DFT results

formula; symmetry; case; method; result; lab value
rocksalt barium telluride; -; under an applied pressure of 2 GPa; PBE+D3(BJ); volume 39.9 Å³ per atom; BaTe (Fm-3m) at ambient pressure: volume = 42.62 Å³/atom (diffraction)
TiRhAl₂; P3m1, No. 156; fixed TiAgAl₂ cell; GGA-PBEsol; "ρ0λ within the basal plane 9.241 10⁻¹⁶ Ω m²; ρ0λ along c 12.05 10⁻¹⁶ Ω m²"; -
alpha-cristobalite SiO2; P41212; at 6 GPa; PET-OMAD-S (machine-learned potential); "G_VRH 39.14 GPa; E_VRH 91.43 GPa; C11 84.77 GPa; C12 36.61 GPa; C13 20.89 GPa; C33 87.62 GPa"; "SiO2 (P41212) at ambient pressure: C12 = 3.8 GPa (single crystal, Brillouin scattering), C13 = -4.4 GPa (single crystal, Brillouin scattering), C33 = 42.4 GPa (single crystal, Brillouin scattering); SiO2 (P43212) at ambient pressure: C11 = 59.4 GPa (Brillouin scattering); SiO2 (low cristobalite, P41212) at ambient pressure: Young's modulus = 65 GPa (296 K); SiO2 (α-cristobalite, P41212) at ambient pressure: shear modulus = 39.1 GPa (298 K, Voigt-Reuss-Hill average)"
BN; F-43m; -; PBE+D3; mh* (harmonic average over directions) 0.523 m_0; -
half-Heusler ScNiBi; -; -; GGA-PBEsol; "polycrystalline Poisson's ratio ν (Hill average) 0.252; polycrystalline longitudinal sound velocity 4.524 km/s; isotropic aggregate VS 2.604 km/s; ΘD (elastic) 319.7 K"; -
2H-silicon carbide; -; under biaxial strain of +1.5% in the (0001) plane; GGA-PBEsol; computed band gap 2.25 eV; unstrained SiC (2H, P63mc): band gap = 3.3 eV (298 K, indirect, approximate)
rutile osmium dioxide; -; under biaxial strain of +1% in the (001) plane; GGA-PBEsol; "D(E) averaged from about 0.2 eV below to about 0.2 eV above EF 0.510 states/eV per atom; free-carrier plasma energy averaged over all directions 3.405 eV; Drude ħω_p (ab-plane component) 3.413 eV; Drude plasma energy ħω_p along the c axis 3.389 eV; (ρλ)_avg over directions 14.68 10⁻¹⁶ Ω m²; ρ0λ within the basal plane 14.70 10⁻¹⁶ Ω m²"; -
AgZnP; F-43m, No. 216; -; AM05; volume 17.1 Å³ per atom; -
HgZn₂S₃; P3m1, No. 156; -; GGA-PBEsol; ΘD (elastic) 259.0 K; -
KTaO3; Pm-3m; at 15 GPa; PET-OMat-S (machine-learned potential); volume 12.2 Å³ per atom; KTaO3 (Pm-3m) at ambient pressure: volume = 12.69 Å³/atom (298 K, diffraction)
CsCl-type MgPd; Pm-3m; +2% biaxial strain in the (001) plane; r²SCAN; "D(E) averaged from about 0.2 eV below to about 0.2 eV above EF 0.311 states/eV per atom; free-carrier plasma energy averaged over all directions 7.499 eV; Drude ħω_p (ab-plane component) 8.130 eV; Drude plasma energy ħω_p along the c axis 6.043 eV; (ρλ)_avg over directions 9.682 10⁻¹⁶ Ω m²; ρ0λ within the basal plane 8.158 10⁻¹⁶ Ω m²"; -
orthorhombic barium bromide; Pnma, No. 62; -; LDA; average electron effective mass 0.60 m_0; -
LaNi2P2; I4/mmm; -; r²SCAN; volume 15.4 Å³ per atom; volume = 15.47 Å³/atom (diffraction)
Mg3In; P63/mmc; -; r²SCAN; D(E) averaged from about 0.4 eV below to about 0.4 eV above EF 0.392 states/eV per atom; -
NbSiC₂; P-4m2, No. 115; -; optB88-vdW; D(E) averaged from about 0.2 eV below to about 0.2 eV above EF 0.312 states/eV per atom; -
magnesium orthosilicate (Mg₂SiO₄); Fd-3m, No. 227; under an applied pressure of 7.5 GPa; GGA-PBEsol; volume 9.1 Å³ per atom; Mg2SiO4 (Fd-3m) at ambient pressure: volume = 9.36 Å³/atom (diffraction)